Computed values

LaO8Ta2Y (P2) | DFT (PBE) | harmonic average of the effective mass of holes over crystal directions 2.303 m_e
Ge2O6Sn (C222) | r2SCAN meta-GGA (remark: doubtful) | harmonic average of the effective mass of holes over crystal directions 3.528 m_e
hexagonal diamond (C), under biaxial strain of -1% in the (0001) plane | rSCAN | harmonic average of the effective mass of holes over crystal directions 0.426 m_e | E(ε) − E(0) 6.040 meV atom⁻¹ | average in-plane stress (tensile positive) -14.24 GPa; vs measured: unstrained C (diamond, Fd-3m): hole mass 0.75 m_e (Hall effective mass)
HfLi2Se6W (R3) | optB86b-vdW | harmonic average of the effective mass of holes over crystal directions 0.965 m_e
YTaO4 (I-4m2) | DFT (PBEsol) | harmonic average of the effective mass of holes over crystal directions 2.857 m_e
HfNNbO3 (P21) | SCAN (remark: doubtful) | harmonic average of the effective mass of holes over crystal directions 1.637 m_e
TaNbN2 (C2), -2.4% uniaxial strain along [100] | DFT (PBE) | harmonic average of the effective mass of holes over crystal directions 0.786 m_e | E(ε) − E(0) 12.77 meV atom⁻¹ | uniaxial stress (+ tensile, − compressive) -15.55 GPa
O2Si (Imma), under biaxial strain of +1.6% in the (100) plane | revPBE+D3(BJ) (remark: doubtful) | harmonic average of the effective mass of holes over crystal directions 1.888 m_e
Ga2AlB3N6 (R3), at 3 GPa | DFT-LDA | harmonic average of the effective mass of holes over crystal directions 1.130 m_e
Al2NP (P-6m2) | r2SCAN+rVV10 (remark: doubtful) | harmonic average of the effective mass of holes over crystal directions 1.198 m_e
CdZn5S3Se3 (Cm), -0.5% biaxial strain in the (001) plane | DFT (PBEsol) | harmonic average of the effective mass of holes over crystal directions 0.323 m_e | E(ε) − E(0) 0.423 meV atom⁻¹ | average in-plane stress (tensile positive) -0.506 GPa
GePbSSe (Pmc21), under biaxial strain of -1% in the (010) plane | PW91 | harmonic average of the effective mass of holes over crystal directions 0.387 m_e
BaSrHf2O6 (P4/mmm), -1.6% biaxial strain in the (110) plane | DFT (PBEsol) (remark: doubtful) | harmonic average of the effective mass of holes over crystal directions 1.181 m_e
CuP2SbSe6 (C2) | r2SCAN+D3(BJ) | harmonic average of the effective mass of holes over crystal directions 0.650 m_e
Cl6Cs3Sc (Fm-3m), using the Rb3ScCl6 cell parameters | r2SCAN meta-GGA (remark: doubtful) | harmonic average of the effective mass of holes over crystal directions 3.303 m_e
Ga3Mg2O8Sc (R-3m) | DFT (PBEsol) (remark: doubtful) | harmonic average of the effective mass of holes over crystal directions 1.972 m_e
Ge4SeSnTe4 (Cm) | GLLB-SC (remark: doubtful) | harmonic average of the effective mass of holes over crystal directions 0.235 m_e
AlFe2O6Sb (R3) | DFT (PBE) (remark: doubtful: the gap is so narrow that the bands may be inverted) | harmonic average of the effective mass of holes over crystal directions 1.688 m_e
F3Lu (P-3c1), under uniaxial strain of +1.2% in the [0001] direction | DFT (PBEsol) | harmonic average of the effective mass of holes over crystal directions 2.857 m_e | uniaxial stress (+ tensile, − compressive) 2.647 GPa
BiKO2 (R-3m), at 5 GPa | BLYP (remark: doubtful) | harmonic average of the effective mass of holes over crystal directions 2.226 m_e
Br2CaH12O6 (P321), under uniaxial strain of -0.5% in the [0001] direction | vdW-DF-cx | harmonic average of the effective mass of holes over crystal directions 1.264 m_e
LaBiAl2O6 (P-3m1) | revTPSS | harmonic average of the effective mass of holes over crystal directions 1.889 m_e
orthorhombic GeS (Pnma) | DFT-LDA | harmonic average of the effective mass of holes over crystal directions 0.520 m_e; vs measured: hole mass 2.44 m_e (orthorhombic layered, along c, 77 K, ARPES)
C2PtRb2 (P-3m1) | DFT (PBE) (remark: doubtful) | harmonic average of the effective mass of holes over crystal directions 0.476 m_e